Computed values

Q: What does HSE06@PBE give for a (100) film of InGa2P2As (about 8 Å thick (on the ordered crystal's own axes), with Sb for the outermost As)?
A: The computed energy band gap is 1.79 eV.

Task: estimate the HSE06@PBE result for a (110)-oriented surface of AlSb (4.4 Å slab).
Answer: computed energy band gap 2.03 eV
In the lab, bulk AlSb (F-43m) shows a band gap of 1.6 eV.

Task: estimate the r2SCAN+D4 result for the (110) surface of stishovite (SiO2) (P42/mnm) (14.8 Å film).
Answer: computed energy band gap 4.71 eV
Experiment gives bulk SiO2 (P42/mnm) an optical gap of 8.75 eV (single crystal, 290 K, optical absorption threshold).

Task: estimate the DFT-HSE06 result for NaLi3B4O8 (P1, no. 1).
Answer: computed energy band gap 6.69 eV